Simulation summary

orthorhombic Mg4Mo3O12 (space group Pnma, no. 62); r2SCAN+U shifted to the HSE06 gap; refractive index at long wavelengths: 2.06; electronic permittivity: 4.23; refractive index at 589 nm: 2.11; birefringence at long wavelengths: 0.013; birefringence at 589 nm: 0.118; onset of direct absorption at 1 per μm: 1.73 eV
ScZrGa6 (space group P4/mmm); r²SCAN; states at the Fermi level: 0.29 per eV per atom
orthorhombic Nb5Ru6Sb (space group Immm, no. 71), 121Sb Mössbauer spectrum; r²SCAN; isomer shift against InSb (Sb): 3.43 mm/s; quadrupole coupling (Sb): 2.08 mm/s; field gradient Vzz (Sb): -4.75 ×10²¹ V/m²; field gradient's asymmetry (Sb): 0.04
Ti2Ta2C3 (space group C2/m); r²SCAN; absorption of a small sphere in water (400 to 700 nm): 15 μm²/μm³; absorption of a small sphere in water (700 to 1350 nm): 5.5 μm²/μm³
DyGa2 (space group P6/mmm); r²SCAN; volume: 20.6 Å³ per atom [observed: volume = 20.70 Å³/atom (diffraction)]
orthorhombic Co2ZnGe2 (space group Pmma, no. 51); r²SCAN; energy of formation: -0.02 eV per atom
tetragonal Ba5GeSi2 (space group I4/mcm, no. 140); r²SCAN; volume: 37.7 Å³ per atom
triclinic C20H26N4 (space group P-1, no. 2); HSE06; calculated least direct gap: 5.03 eV; calculated band gap with spin-orbit coupling: 4.91 eV